Compound & Symmetry & Case & expt. & Functional & Remark & Result \\
\hline
NiSb & F-43m & - & NiSb (P63/mmc): volume = 17.28 Å³/atom (diffraction) & TPSS & - & V/N 23 Å³ per atom \\
Cd2AsCl & P3m1 & under biaxial strain of -3.6% in the (0001) plane & - & PBE & - & lattice constant a 4.346 Å; c 7.309 Å; density 4.656 g/cm^3; average nearest-neighbor distance ⟨dNN⟩ 2.609 Å; shortest bond length from Cd to its first coordination sphere 2.539 Å; d_max from Cd to its first coordination shell 2.796 Å \\
MoWS4 & P-6m2 & 1 GPa & - & LDA & - & V/N 17 Å³ per atom \\
Ni7Pd & C2/m & - & - & EAM (force field) & - & lowest zone-center optical phonon frequency (negative if imaginary) 116.7 cm-1 \\
TaYLi4O6 & C2 & - & - & PBEsol & without LO-TO splitting & highest Γ-point phonon frequency 751 cm-1 \\
Al2S3 & P-3m1 & - & - & PBE+D3(BJ) & - & G_Hill 26.28 GPa; aggregate Young's modulus Y (VRH) 66.43 GPa; second-order elastic constant C11 164.7 GPa; second-order elastic constant C12 48.32 GPa; second-order elastic constant C13 10.05 GPa \\
VTaO5 & P21/m & under biaxial strain of +2% in the (100) plane & - & PBE & - & theoretical Eg 1.4 eV \\
TiMoN2 & P-3m1 & - & - & PBE & - & formation enthalpy -1.0 eV/atom \\